{"formula": "Al2TiHf3C2", "sg": "P-6m2", "xc": "DFT-PBEsol", "average volume per atom [Å³/atom]": 15.6}
{"formula": "ZrWMo2N4", "sg": "P-3m1", "case": "+2.4% biaxial strain in the (0001) plane", "xc": "DFT-PBE", "average DOS within approximately ±0.2 eV of the Fermi level [states/eV per atom]": 0.423, "energy difference ΔE with respect to the unstrained lattice [meV atom⁻¹]": 21.16, "direction-averaged in-plane stress σip (positive for tension) [GPa]": 13.07}
{"formula": "Al3GaSb4", "sg": "Cm", "xc": "AM05", "average volume per atom [Å³/atom]": 29.6}
{"formula": "Hg5Al3", "sg": "C2", "xc": "DFT (LDA)", "mean bond length between the Hg site and its 12 nearest neighbours [angstrom]": 3.170}
{"formula": "CoTiHfSi2", "sg": "I-4m2", "xc": "PET-OMat-S (machine-learned potential)", "bulk modulus K [GPa]": 159}
{"formula": "monoclinic Nb6C5", "sg": "C2/m", "case": "+4.5% biaxial strain in the (010) plane", "xc": "SCAN", "computed band gap Eg [eV]": 0.00, "lab value": "unstrained Nb6C5 (phase not stated): band gap = 0 eV (a metal, no gap)"}
{"formula": "Ni2MnGe2", "sg": "Cmcm", "case": "-3% biaxial strain in the (100) plane, other dimensions held", "xc": "DFT-PBE", "remark": "doubtful", "average DOS within approximately ±0.2 eV of the Fermi level [states/eV per atom]": 1.505, "energy difference ΔE with respect to the unstrained lattice [meV atom⁻¹]": 22.52, "direction-averaged in-plane stress σip (positive for tension) [GPa]": -9.418}
{"formula": "PtIrTa5Nb", "sg": "Pmm2", "case": "-1% biaxial strain in the (100) plane", "xc": "DFT (r2SCAN)", "first-shell Ta bond distance (max.) [angstrom]": 3.164, "εzz (z normal to the (100) plane) [%]": 0.558}
{"formula": "Ti2Ru", "sg": "Fm-3m", "case": "on the lattice of CoTi2", "xc": "WC", "average DOS within approximately ±0.2 eV of the Fermi level [states/eV per atom]": 1.402}
{"formula": "AlInP2", "sg": "P-4m2", "xc": "MACE-MPA-0 (machine-learned potential)", "average volume per atom [Å³/atom]": 23.5}
{"formula": "wurtzite SiGe", "sg": "P63mc", "xc": "LAK", "computed Eg^dir [eV]": 1.066}
{"formula": "CsCuF2", "sg": "R-3m", "xc": "r2SCAN+D3(BJ)", "remark": "doubtful: it includes the strain energy of another functional's geometry", "ΔHf [eV atom⁻¹]": -1.79}
{"formula": "NbW2", "sg": "I4/mmm", "case": "+1.6% biaxial strain in the (001) plane", "xc": "PET-MAD-S 1.6 (machine-learned potential)", "energy difference ΔE with respect to the unstrained lattice [meV atom⁻¹]": 8.648, "direction-averaged in-plane stress σip (positive for tension) [GPa]": 5.142}
{"formula": "H4FeO2Cl2", "sg": "C2/m", "case": "+1.5% biaxial strain in the (010) plane", "xc": "DFT-PBEsol", "cell parameter a [angstrom]": 7.610, "b [angstrom]": 8.274, "c lattice constant [angstrom]": 3.505, "calculated density [g/cm3]": 2.487, "mean nearest-neighbour (NN) spacing [angstrom]": 1.360, "minimum first-shell coordination distance d_min of Cl [angstrom]": 2.137, "lab value": "H4FeO2Cl2 (C2/m): a = 7.352, b = 8.561, c = 3.637 Å (298 K, X-ray powder diffraction, on the paper's own axes); unstrained H4FeO2Cl2 (monoclinic, C2/m): density = 2.39 g/cm³ (298 K)"}
{"formula": "Al2Ga3InN6", "sg": "Pm", "xc": "DFT (r2SCAN)", "remark": "doubtful", "directionally averaged hole effective mass (harmonic mean) [m0]": 0.566}
{"formula": "rocksalt AgCl", "xc": "MACE-MPA-0 (machine-learned potential)", "remark": "without LO-TO splitting", "highest Γ-point phonon frequency [cm^-1]": 87, "lab value": "highest zone-centre phonon = 105 cm⁻¹ (290 K, far-infrared reflection)"}